Mo6NiSe8 (space group R-3, #148) by optB88-vdW -> magnetic moment 0.00 μB per atom
SiAs2O7 (space group P63/m, #176) by LDA -> calculated smallest direct gap 3.031 eV
TaS2, free-standing 2D crystal, biaxial in-plane strain ε = +2% by LDA+SOC -> density of states within about 0.2 eV of the Fermi level 0.737 states/eV per atom
LaCoCu12 (space group Fm-3c) by PBE -> lattice constant a 11.59 Å
PbGeSi4N8 (space group F-43m, #216) by PET-MAD-S 1.6+D3(BJ) (machine-learned potential) -> formation energy -0.60 eV per atom
cubic Na3SbSe4 (space group I-43m) by HSE03 -> calculated smallest direct gap 1.627 eV
SiGe (space group P3m1), at 3 GPa by Tersoff (force field) -> volume 20.6 Å³ per atom
ZnWO4 (space group P2/c), +1% uniaxial strain along [010] by PBE -> volume 11.5 Å³ per atom; vs experimental value: unstrained ZnWO4 (P2/c): volume = 11.07 Å³/atom (293 K, diffraction)
Pb2HfTiO6 (space group P4mm, #99) by revPBE -> calculated smallest direct gap 2.858 eV
In2Si2O7 (space group C2/m), +2% biaxial strain in the (001) plane, other dimensions held by PBE -> electron effective mass 0.32 electron masses
PbSi5N8 (space group F-43m, #216) by PET-OMAD-S (machine-learned potential) (remark: without LO-TO splitting) -> highest zone-center phonon 1017 cm⁻¹
EuZn2CSe (space group P3m1, #156), (0001)-plane biaxial strain: -1% by PBE -> magnetic moment 1.40 μB per atom
SmB5P (space group P4mm, #99), uniaxially strained by +1.2% along [001] by PBE -> mean transverse strain -0.184 %
Cd3Zn3S5Se (space group Cm, #8), (001)-plane biaxial strain: -0.5% by PBEsol -> calculated band gap 1.23 eV
SrSe (space group Fm-3m, #225), [001], [110] shear strain component = +3.6% by PBEsol (remark: doubtful) -> electron effective mass 0.36 electron masses
GeHf3C3Sn (space group R3m, #160) by PBEsol -> formation energy 0.10 eV per atom